formula & symmetry & case & theory & result & measured \\
\hline
YPdZn4 & F-43m & Ta substituting for Y, 1 in 4 & MACE-MPA-0 (machine-learned potential) & substitutional energy 2.52 eV & - \\
(010) LaTaN$_2$O surface & Pbcm & 11.2 Å slab & DFT-HSE06 & computed E$_g$^dir 2.720 eV & bulk LaTaN2O (alloy, Imma): band gap = 2.0 eV (optical measurement) \\